Calculated properties

KPHF5 (P4/nmm) | G0W0 with the Bethe-Salpeter equation (from r²SCAN) | calculated optical band gap (G0W0-BSE) 10.18 eV | lowest G₀W₀-BSE excitation energy at Q = 0 10.22 eV | calculated exciton binding energy included in the optical gap 2.44 eV
PbBrCl3 (C2/m) | G0W0 with the Bethe-Salpeter equation (from r²SCAN) (remark: estimated for the indirect exciton, with the direct one at 2.85 eV) | calculated optical band gap (G0W0-BSE) 2.70 eV
Sc2MoO6 (P312) | G0W0 with the Bethe-Salpeter equation (from r²SCAN) | calculated optical band gap (G0W0-BSE) 3.06 eV | lowest G₀W₀-BSE excitation energy at Q = 0 3.06 eV | calculated exciton binding energy included in the optical gap 0.59 eV
SrPbAlNbO6 (F-43m) | G0W0 with the Bethe-Salpeter equation (from r²SCAN) | calculated optical band gap (G0W0-BSE) 4.04 eV | lowest G₀W₀-BSE excitation energy at Q = 0 4.09 eV | calculated exciton binding energy included in the optical gap 0.69 eV
rock-salt RbH (Fm-3m) | G0W0 with the Bethe-Salpeter equation (from r²SCAN) | calculated optical band gap (G0W0-BSE) 4.72 eV | lowest G₀W₀-BSE excitation energy at Q = 0 4.72 eV | calculated exciton binding energy included in the optical gap 0.82 eV; vs measured: band gap 4.91 eV (powder, optical transmission)
KYO2 (P63/mmc) | G0W0 with the Bethe-Salpeter equation (from r²SCAN) | calculated optical band gap (G0W0-BSE) 5.81 eV | lowest G₀W₀-BSE excitation energy at Q = 0 5.81 eV | calculated exciton binding energy included in the optical gap 0.65 eV
Ca3Lu(BO3)3 (Ama2) | G0W0 with the Bethe-Salpeter equation (from r²SCAN) | calculated optical band gap (G0W0-BSE) 6.38 eV | calculated exciton binding energy included in the optical gap 0.65 eV
KAuS2 (P4/mbm) | G0W0 with the Bethe-Salpeter equation (from r²SCAN) (remark: estimated for the indirect exciton, with the direct one at 2.16 eV) | calculated optical band gap (G0W0-BSE) 1.81 eV